How well do first-principles methods describe antiperovskite Mn3InC (Pm-3m)?

### Lattice constant a
| source | value | notes |
|---|---|---|
| lab | 3.997 Å | room-temperature powder XRD |
| PBE | 3.943 Å | calculated |